Calculations on a CePdIn4(110) slab (Cmcm) (4.4 Å thick layer) with r²SCAN yield a net spin moment of 0.21 μ_B/atom.
Calculations on Ge substituting for Al in ThNiAl (P31m) (1 in 9) with SevenNet-0 (machine-learned potential) yield an energy of substitution of -0.41 eV.
With r²SCAN+rVV10, we obtain for substitutional Pb on the Tl site (PbTl) (site 1 of 2) in Tl6SBr4 (P4/mnc) (1/24 substitution) (remark: doubtful) a net spin magnetization integrated over the cell of 0.500 Bohr magnetons and a maximum spin magnetic moment on a single atom of 0.038 Bohr magnetons.
With r²SCAN, we obtain for substitutional Ga on the Au site (GaAu) (11-fold site) in Au2Zn3Sn2 (P63/mmc) (1/12 substitution) (remark: doubtful) an energy of substitution of 0.98 eV.
With HSE06+D3, we obtain for a 2D form of CaO4Cl2 (Ccce) (2-layer) a theoretical minimum direct band gap of 4.768 eV.
Calculations on substitutional As on the Se site (AsSe) (site 1 of 3) in ordered WS0.5Se1.5 (Pmm2) (1/12 substitution) with rVV10 (remark: doubtful) yield a net spin magnetization integrated over the cell of 0.400 Bohr magnetons and a maximum spin magnetic moment on a single atom of 0.052 Bohr magnetons.
Calculations on substitutional Au on the Co site (AuCo) in delafossite PdCoO2 (R-3m) (1/7 substitution) with r²SCAN+rVV10 yield an energy of substitution of 6.14 eV.
With MACE-MPA-0 (machine-learned potential), we obtain for substitutional O on the N site (ON) in η-Ti3N2 (1/14 substitution) an energy of substitution of -1.59 eV.
Calculations on AgCu2VSe4 (P-42m) with HSE yield a theoretical largest eigenvalue gap in the neighborhood of the Fermi level of 1.621 eV and a theoretical energy separation between the highest filled and lowest empty states of 1.621 eV.
Calculations on substitutional Si on the As site (SiAs) in La2Pd2PAsO2 (P4mm) (1/4 substitution) with r²SCAN yield an energy of substitution of 0.16 eV.
Calculations on a 2D form of ordered MoSe1.6Te0.4 with HSE06@PBE yield a VBM depth below vacuum of 5.27 eV.
With GGA-PBEsol, we obtain for Ta3Nb4 (I4/mmm) a density of electronic states g(E) within roughly 0.2 eV on either side of the Fermi level of 1.417 states/eV per atom, a G_H of 50.05 GPa, a modulus of elasticity (Hill average) of 138.2 GPa, a C11 of 277.7 GPa, a C12 of 152.2 GPa and a C13 of 150.2 GPa.
Calculations on substitutional Ga on the Ge site (GaGe) in Sc3ZnAl3Ge2 (P31m) (1/6 substitution) with SCAN+rVV10 yield a density of electronic states g(E) within roughly 0.4 eV on either side of the Fermi level of 0.463 states/eV per atom.
Calculations on an antiperovskite Sr3GeO(100) slab (Pnma) (7.1 Å thick layer) with HSE yield a theoretical bandgap energy of 0.41 eV.
Calculations on Zr2Ti2CrN5 (I4/mmm) with MACE-MPA-0 (machine-learned potential) yield a ΔH_f of -1.44 eV/atom.
Calculations on HoB12 (Fm-3m) with r²SCAN yield a cell volume per atom of 8.0 Å³ per atom.
With HSE12, we obtain for a neutral vacancy on the Zn sublattice (VZn) (next to 1 Ag, 1 Hf and 12 Zn) in HfAgZn14 (Amm2) (periodic cell with 32 atoms) a density of electronic states g(E) within roughly 0.4 eV on either side of the Fermi level of 0.246 states/eV per atom.
Calculations on neutral Ti on the Sc site (TiSc) (next to 4 Ti and 8 Zr) in Sc2HfZr4Ti (P4/mmm) (supercell size: 32 atoms, reference: pure elements) with GGA-PBEsol yield a ΔE_f of 0.06 eV.
With GGA-PBEsol, we obtain for a neutral vacancy on the Mn sublattice (VMn) in MnFe5Co2 (I4/mmm) (supercell size: 32 atoms, reference: pure elements) a ΔE_f of 1.56 eV.
With MVS, we obtain for the (100) surface of BaCuCrAs2 (I-4m2) (4.1 Å film) a workfunction of 4.41 eV.
With r²SCAN, we obtain for Na4Li4HfSnO8 (P-1) a cell volume per atom of 11.8 Å³ per atom.
With rMS-RPBEl, we obtain for In2Ag2Au2BiSb (Amm2) a density of electronic states g(E) within roughly 0.4 eV on either side of the Fermi level of 0.388 states/eV per atom.
Calculations on neutral Ta on the Mo site (TaMo) (next to 4 Mo and 4 Ta) in Ta5Mo3 (Pmm2) (periodic cell with 32 atoms) with r²SCAN yield an average nearest-neighbor outward relaxation at the defect site of 0.032 angstrom and a maximum displacement of a host atom from its unrelaxed position of 0.033 angstrom.
With r²SCAN, we obtain for nickel tantalate (P42/mnm) a length of lattice vector a of 4.731 angstrom and a c-axis length of 9.102 angstrom. Experiment gives it a = 4.722, c = 9.15 Å (tri-rutile, powder, diffraction).